Calculated properties

| Formula | Space group | Case | measured | Method | Remark | Result |
|---|---|---|---|---|---|---|
| NbSe2 (niobium(IV) selenide) | - | two-dimensional crystal, +1% uniaxial strain in its plane, at right angles to a shortest lattice vector | - | optB88-vdW | - | density of states N(E) averaged over approximately EF ± 0.2 eV 0.947 states/eV per atom; strain-induced change in total energy 0.890 meV/atom; 2D uniaxial stress σ (positive in tension) 0.770 N/m |
| Li3Sb (trilithium antimonide) | Pm-3m | - | - | DFT-LDA | - | heat of formation -0.49 eV atom⁻¹ |
| Hg2ZnTe3 | Imm2 | - | - | DFT-LDA | - | compression modulus 50 GPa |
| zinc-blende ZnS | F-43m | -2.4% biaxial strain in the (001) plane | unstrained ZnS (zincblende, F-43m): hole mass 0.59 m_e (300 K) | DFT-LDA | - | hole effective mass (harmonic mean over directions) 0.348 m0; strain-induced change in total energy 7.031 meV/atom; average in-plane stress (σxx + σyy)/2 (tensile > 0) -2.599 GPa |
| Sc2ZnSnO6 | P-6m2 | - | - | r2SCAN meta-GGA | - | theoretical electronic band gap 0.63 eV |
| GaSe (gallium monoselenide) | - | two-dimensional crystal, -3% uniaxial strain in its plane, at right angles to a shortest lattice vector | - | HSE06@PBE | - | EA 3.59 eV |
| MnFe2Ni3 | Pmmm | +1.5% biaxial strain in the (100) plane | - | DFT (PBEsol) | - | density of states N(E) averaged over approximately EF ± 0.2 eV 1.063 states/eV per atom; degree of spin polarisation around EF 25.56 %; maximum site-projected spin moment 2.462 μB; strain-induced change in total energy 6.118 meV/atom; average in-plane stress (σxx + σyy)/2 (tensile > 0) 5.843 GPa |
| Ta2C (ditantalum carbide) | R-3m | - | - | PET-OMat-S (machine-learned potential) | without LO-TO splitting | maximum zone-center phonon frequency (no LO-TO splitting) 666 cm^-1 |
| LuYAl2O6 | Fm-3m | - | - | r2SCAN meta-GGA | - | V/N 9.9 Å^3/atom |
| cooperite (platinous sulfide) | - | +1% biaxial strain in the (001) plane | - | SevenNet-0 (machine-learned potential) | without LO-TO splitting | maximum zone-center phonon frequency (no LO-TO splitting) 398 cm^-1 |
| Rb3Ca2Cl7 | I4/mmm | +1% biaxial strain in the (110) plane | - | DFT (PBEsol) | - | V/N 31.8 Å^3/atom |
| SrPbTiSnO6 | R3m | - | - | DFT (PBE) | - | V/N 13.2 Å^3/atom |
| In4NPSb2 | R3m | - | - | LAK | - | density of states N(E) averaged over approximately EF ± 0.2 eV 0.151 states/eV per atom |
| NaMgBO3 | C2/c | - | - | DFT (PBE) | - | shortest Mg–X distance (X in the first shell) 2.093 angstrom; longest Mg bond length in the first coordination shell 2.137 angstrom |
| KCuZrS3 | Cmcm | +2% biaxial strain in the (100) plane | unstrained KCuZrS3 (Cmcm): band gap 1.4 eV (powder, diffuse reflectance) | RPBE | - | theoretical smallest valence-to-conduction band gap at the same k-point 0.564 eV |
| AlHfGeN | P-6m2 | at 1.5 GPa | - | DFT (PBE) | - | theoretical electronic band gap 0.00 eV |
| HgTe | P6422 | - | - | MACE-MPA-0 (machine-learned potential) | - | softest optical mode frequency at q = 0 (negative if unstable) -33.12 cm^-1 |
| Zn2GaAl3O8 | Cm | +2.4% biaxial strain in the (100) plane, other dimensions held | - | DFT (PBEsol) | doubtful | hole effective mass (harmonic mean over directions) 1.442 m0 |
| Y3Sc3FeSb2 | Amm2 | -1% uniaxial strain along [010] | - | DFT (PBEsol) | - | theoretical electronic band gap 0.00 eV |
| Mg3Cd2Zn3O8 | P3m1 | -3% uniaxial strain along [1-100] | - | DFT (PBE) | - | average lateral strain 1.015 % |
| ordered InP0.625As0.375 | Pm | +2.4% uniaxial strain along [100] | - | DFT (PBE) | - | longest As bond length in the first coordination shell 2.701 angstrom; average lateral strain -0.425 % |
| Cd2Cr2O5 | Ima2 | - | - | PBE+U | - | theoretical Eg sampled on the k-grid (possibly larger than the full-zone gap, set to 0 when less than 0.1 eV) 0.44 eV |
| Sb2Te3 (antimony tritelluride) | Pnma | - | Sb2Te3 (tetradymite, R-3m): band gap 0.3 eV (298 K) | r2SCAN+D3(BJ) | doubtful | theoretical electronic band gap 0.45 eV |
| SbVSe4 | - | two-dimensional crystal, +1.6% uniaxial strain in its plane, at right angles to a shortest lattice vector, other dimensions held | - | DFT (PBEsol) | doubtful | degree of spin polarisation around EF 34.66 % |